Within PBEsol, cubic Ca$_3$PCl$_3$ (ε$_{biax}$ = +1.5% in the (001) plane) is found to have an average volume per atom of 26.1 Å3/atom. In experiments on unstrained Ca3PCl3 (Pm-3m), the volume is 26.22 Å³/atom (diffraction).
Nb$_2$VN$_3$ [P$\bar{6}$m2, no. 187] was studied in PET-OMat-S (machine-learned potential), where its average volume per atom equals 10.3 Å3/atom.
LiTaO$_3$ [P6$_3$22, no. 182] was studied in PBEsol, where its Θ$_D$ (elastic) equals 594.6 K. Experimentally, LiTaO3 (R3c) has a Debye temperature of 452 K (diffraction, tantalum-rich crystal, X-ray Debye-Waller factor).
Within r2SCAN, cubic perovskite CsHgF$_3$ [Pm$\bar{3}$m, no. 221] (at 5 gigapascals) is found to have an average volume per atom of 18.1 Å3/atom. As measured, CsHgF3 (Pm-3m) at ambient pressure has a volume of 19.09 Å³/atom (diffraction).
Within GFN1-xTB (tight binding), InGaAlP3 [Imm2] (remark: without LO-TO splitting) is found to have an ω$_{max}$(Γ) of 380 1/cm.
Ta2Co [I4/mcm] (on the lattice of Ta2Si) was studied in PBEsol, where its mean nearest-neighbour distance equals 2.589 Å and its mean distance d$_{avg}$ of the 10 nearest atoms from the Co site equals 2.603 Å.
ZrMoN$_2$ [P$\bar{6}$m2, no. 187] was studied in r2SCAN, where its formation energy from the elements equals -1.00 eV atom⁻¹.
Within LDA, ordered GeS$_{0.5}$Te$_{0.5}$ [R3m, no. 160] (ε$_{biax}$ = +0.5% in the (0001) plane) is found to have a computed min. direct gap of 0.588 eV.
AlBPSb [P3m1, no. 156] was studied in rSCAN, where its harmonic mean of the directional hole effective masses equals 0.270 m_0.
Within LDA, rock-salt AgCl [Fm-3m] (at 6 GPa) is found to have an electron band mass of 0.25 m_0. Experimentally, AgCl (Fm-3m) at ambient pressure has an electron mass of 0.302 m_e.
Within AM05, ZrCd$_2$Al [Fm$\bar{3}$m, no. 225] is found to have an electronic DOS in a window of about ±0.2 eV centered on the Fermi energy of 0.916 states/eV per atom and a mean Fermi velocity ⟨v$_F$⟩ of 3.898 10⁵ m/s.
Within PET-OMAD-S (machine-learned potential), w-BN [P6$_3$mc, no. 186] (remark: without LO-TO splitting) is found to have an ω$_{max}$(Γ) of 1130 1/cm. In the lab, BN (hexagonal, AA' stacking, P63/mmc) shows a highest zone-centre phonon of 1367 cm⁻¹ (infrared spectroscopy).
cubic GaAs (at 4 gigapascals) was studied in RPBE, where its harmonic mean of the directional hole effective masses equals 0.117 m_0. As measured, GaAs (zinc blende, F-43m) at ambient pressure has a hole mass of 0.5 m_e.
Within r2SCAN, InBN$_2$ [P$\bar{4}$m2, no. 115] (ε$_{biax}$ = -3% in the (001) plane) is found to have a strain-induced change in total energy of 22.78 meV/atom and an average in-plane normal stress (+ tensile, − compressive) of -12.57 GPa.
AlB2-type NbB$_2$ was studied in PET-OMAD-S (machine-learned potential), where its single-crystal elastic constant C44 equals 219.6 GPa, its Poisson's ratio from the Hill-averaged bulk and shear moduli equals 0.207, its longitudinal acoustic velocity (polycrystalline average) equals 8.462 km/s, its polycrystalline transverse sound velocity equals 5.145 km/s and its Θ$_D$ (elastic) equals 810.3 K. In experiments on it, the Debye temperature is 617 K (calorimetric, low-temperature heat capacity).
Within HSE06, alpha-AlF3 [R-3c] (at 5 GPa) is found to have a computed energy gap of 10.77 eV. Measurements on AlF3 (R-3c) at ambient pressure find a band gap of 11.0 eV (approximate value).
Within EAM (force field), PtAg$_3$ [Pmmm, no. 47] is found to have a lowest zone-center optical phonon frequency (negative if imaginary) of 74.45 1/cm.
CoNiSn$_2$ [P4/mmm, no. 123] was studied in r2SCAN, where its (ρλ)_avg over directions equals 11.08 10⁻¹⁶ Ω m², its ρ$_{0λ}$ within the basal plane equals 10.14 10⁻¹⁶ Ω m², its ρλ along the c-axis equals 13.61 10⁻¹⁶ Ω m², its Poisson's ratio from the Hill-averaged bulk and shear moduli equals 0.445, its longitudinal acoustic velocity (polycrystalline average) equals 4.031 km/s and its polycrystalline transverse sound velocity equals 1.272 km/s.
Within PET-OMAD-S (machine-learned potential), VZr$_2$CN$_2$ [P3m1, no. 156] is found to have a lowest zone-center optical phonon frequency (negative if imaginary) of 144.3 1/cm.
hexagonal WC was studied in PBEsol, where its average volume per atom equals 10.3 Å3/atom. In the lab, it shows a volume of 10.38 Å³/atom (300 K, diffraction).
MgCN2 [R-3m] was studied in PBE0@PBE, where its computed min. direct gap equals 6.648 eV.
Hf3TiN4 [Pm-3m] was studied in HSE06, where its computed energy gap equals 0.00 eV.
IrAu [Pm-3m] was studied in BLYP, where its average volume per atom equals 17.3 Å3/atom.
SrGaSiH [P3m1, no. 156] (ε$_{biax}$ = +2.4% in the (0001) plane) was studied in r2SCAN, where its computed energy gap equals 0.43 eV.